First-principles data

| compound | symmetry | theory | remark | result | experiment |
|---|---|---|---|---|---|
| potassium hexafluoroyttrate (K3YF6) | P2_1/c | vdW-DF3-opt2 | - | lattice constant a 6.273 Å; unit-cell parameter b 6.566 Å; cell length c 10.782 Å; interaxial angle β 124.10 degrees | a = 6.338, b = 6.543 Å (single crystal, single-crystal X-ray diffraction, on the paper's own axes) |
| cobalt thiophosphate (CoPS3) | C2/m | RPBE | it relaxed far from the starting structure | lattice constant a 5.838 Å; unit-cell parameter b 10.111 Å; cell length c 8.590 Å; interaxial angle β 108.79 degrees | a = 5.844, b = 10.127, c = 6.562 Å (monoclinic C2/m, diffraction, on the paper's own axes) |
| zirconium silicon sulfide (ZrSiS) | P4/nmm | LDA | - | lattice constant a 3.499 Å; cell length c 7.970 Å | a = 3.544, c = 8.055 Å (tetragonal layered, powder XRD) |
| MoSi2-type Al2Os | - | BEEF-vdW | - | lattice constant a 3.183 Å; cell length c 8.342 Å | a = 3.162, c = 8.302 Å |
| disodium telluride (Na2Te) | Fm-3m | HSE06 | - | lattice constant a 7.279 Å | a = 7.31 Å (fluorite, X-ray diffraction) |
| rhodium monosilicide (RhSi) | P2_1/c | r²SCAN | - | lattice constant a 4.564 Å; cell length c 5.591 Å; interaxial angle β 114.80 degrees | a = 4.589, b = 4.573, c = 5.524 Å (powder, on the paper's own axes) |
| A15 Nb3Pb | - | LAK | - | lattice constant a 5.435 Å | a = 5.333 Å (diffraction) |
| chalcopyrite CuSe2Tl | - | rVV10 | - | lattice constant a 6.001 Å; cell length c 12.075 Å | a = 5.844, c = 11.65 Å (chalcopyrite, 298 K, low-temperature form) |
| aragonite-type lead(II) carbonate | - | r²SCAN | - | lattice constant a 6.095 Å; unit-cell parameter b 5.189 Å; cell length c 8.529 Å | a = 6.147, b = 5.183, c = 8.499 Å (diffraction, on the paper's own axes) |
| K | Im-3m | LAK | - | lattice constant a 5.276 Å | a = 5.344 Å (bcc, 298 K) |
| intermetallic LuAg2 | I4/mmm | PBE+D3 | - | lattice constant a 3.612 Å; cell length c 9.070 Å | a = 3.628, c = 9.113 Å (MoSi2 type) |
| rock-salt lanthanum monoselenide | Fm-3m | GGA-PBEsol | - | lattice constant a 6.020 Å | a = 6.06 Å (rock-salt) |